DFT results

[hybrid DFT (HSE06)] NaGaO2 (I-42d, tetragonal): volume = 13.1 Å³/atom; vs lab value: NaGaO2 (Pna21): volume = 13.12 Å³/atom (diffraction)
[hybrid DFT (HSE06)] CaSnF6 (Fm-3m, cubic), (001)-oriented surface, film 4.2 angstroms in thickness: electron affinity = 2.87 eV
[HLE17] ordered CdSe0.2Te0.8 (I-4m2, tetragonal), neutral Cd interstitial, 30-site supercell: calculated gap between filled and empty levels = 0.000 eV
[DFT (r2SCAN)] ordered Cd0.25Zn0.75Se (P-4m2, tetragonal), Sb dopant on a Se site (next to 4 Zn), 1 out of 16 (remark: doubtful: the k-mesh, or the interpolation on it, may be too coarse): net spin moment of the cell = 0.333 μB, largest spin moment on one atom = 0.085 μB
[BEEF-vdW] Ti8Al3 (C2/m, monoclinic), Ga dopant on an Al site (next to 12 Ti), 1 out of 9 (remark: doubtful: it includes the strain energy of another functional's geometry): substitution energy = -0.16 eV
[GW (G0W0 from r2SCAN)] Ba2SrMgSi2 (Pmc2_1, orthorhombic): calculated band gap = 0.47 eV
[PBEsol+DMFT] Ba3FeSn2O9 (P-3m1), Ca substituting for Ba (site 2 of 2), 1 in 9: largest lasting moment of a d shell in the paramagnet = 3.934 μB, largest instantaneous moment of a d shell = 4.070 μB
[MS0] GaCl (C2/m, monoclinic), isolated sheet, 2 ML: ionization energy = 4.87 eV
[r2SCAN+SOC] ordered Zr1.5Ti1.5Au (Pmm2, orthorhombic), neutral antisite Zr on the Au sublattice (site 1 of 2), 32-atom supercell, elemental reference states (remark: doubtful: it includes the strain energy of another functional's geometry): defect formation energy = 2.63 eV
[DFT (r2SCAN)] La5Pb3Se (P6_3/mcm, hexagonal), neutral Pb monovacancy, 36-site supercell: density of states within about 0.4 eV of the Fermi level = 0.792 states/eV per atom
[hybrid DFT (HSE06)] LaNi4Ge2 (I4/mcm), (101) surface, 7.8 Å film: density of states within about 0.2 eV of the Fermi level = 0.470 states/eV per atom
[DFT (PBEsol)] Ir2HgO6 (P-31m, trigonal): density of states within about 0.4 eV of the Fermi level = 0.709 states/eV per atom, largest spin moment on one atom = 0.002 μB, spin polarisation near the Fermi level = 0.03 %
[DFT (PBEsol)] ScPdP (P31m, trigonal), Pt dopant on a Pd site, 1 out of 9: substitution energy = -0.01 eV
[hybrid DFT (HSE06)] Cu4ZnAl (C2/m, monoclinic), (010)-oriented surface, film 3.5 angstroms in thickness (remark: doubtful: it includes the strain energy of another functional's geometry): surface energy = 1.44 J/m2
[optPBE-vdW] LuHCl (R-3m, rhombohedral), isolated sheet, 3 ML: cleavage energy = 0.29 J/m2
[DFT (PBEsol)] CaY4Pt5, film with its surfaces parallel to the (101) planes, ~10 Å slab cut parallel to {510} of the cubic parent structure, with Ni occupying the outermost Pt sites: density of states within about 0.2 eV of the Fermi level = 0.607 states/eV per atom
[DFT (r2SCAN)] Nb2Mo3 (R-3m), (0001) surface, 9.2 Å film: surface energy = 3.43 J/m2
[hybrid DFT (HSE06)] Ce2Ru2Al, film with its surfaces parallel to the (010) planes, approx. thickness 10 Å, Lu instead of the outermost Ce: calculated band gap = 0.00 eV
[hybrid DFT (HSE06)] InB5P3As3 (Cm, monoclinic): density of states within about 0.4 eV of the Fermi level = 0.094 states/eV per atom
[PBEsol+DMFT] ordered Ta0.75Nb0.25AsSe (C2, monoclinic): largest lasting moment of a d shell in the paramagnet = 0.106 μB, largest instantaneous moment of a d shell = 1.688 μB, mass enhancement of the quasiparticles = 1.026
[hybrid DFT (HSE06)] AuCoS2 (R-3m, rhombohedral), (10-10)-oriented surface, film 4.8 angstroms in thickness (remark: doubtful): calculated band gap = 0.00 eV
[DFT (r2SCAN)] Sr3AsClBr2 (P4/mmm, tetragonal), neutral antisite Br on the Cl sublattice, 28-atom supercell, elemental reference states: defect formation energy = 0.32 eV
[PBEsol+D3(BJ)] Ba2SrMg2As4 (C2/m) (remark: doubtful: it includes the strain energy of another functional's geometry): energy of formation = -1.00 eV/atom
[DFT (r2SCAN)] tetragonal VIr, Zn dopant on a vanadium site, 1 out of 16: substitution energy = 0.67 eV
[r2SCAN+D3(BJ)-ATM] Cu3TaS3Te (R3m), neutral S vacancy, 32-atom cell, from the pure elements (remark: doubtful: it includes the strain energy of another functional's geometry): defect formation energy = 4.50 eV
[DFT (r2SCAN)] CsCu4S3 (P4/mmm, tetragonal), neutral Cs monovacancy, 32-site supercell: mean outward shift of the defect site's first shell of neighbours = 0.001 Å, largest shift of a host atom = 0.035 Å
[DFT (PBEsol)] In5GaP4Sb2 (C222, orthorhombic), neutral antisite Sb on the P sublattice, 24-site supercell (remark: doubtful: it relaxed to a cell whose proportions differ from the given one's by over 8%): calculated gap between filled and empty levels = 0.000 eV
[B1WC] stannite Cu2CdSnTe4, Mn dopant on a Cu site, 25% Mn doping (remark: doubtful: the moment doesn't fit the electron count, so bands are partly filled on this k-mesh): calculated widest gap near the Fermi level = 0.266 eV, calculated gap between filled and empty levels = 0.000 eV, net spin moment of the cell = 4.75 μB, largest spin moment on one atom = 4.349 μB
[HISS] Rb2LiRhH6 (P-3m1, trigonal): mean electron mass = 0.91 m_e
[HISS] Al12Si (Im-3, cubic), (001)-oriented surface, film 7.6 angstroms in thickness: calculated band gap = 0.00 eV
[evGW0@r2SCAN] hexagonal CrSi2: calculated widest gap near the Fermi level = 0.582 eV, calculated gap between filled and empty levels = 0.582 eV; vs lab value: band gap = 0.35 eV (C40, thermal gap, resistivity and Hall effect)
[hybrid DFT (HSE06)] LaThPt4Si4 (Cmmm, orthorhombic): energy of formation = -1.17 eV/atom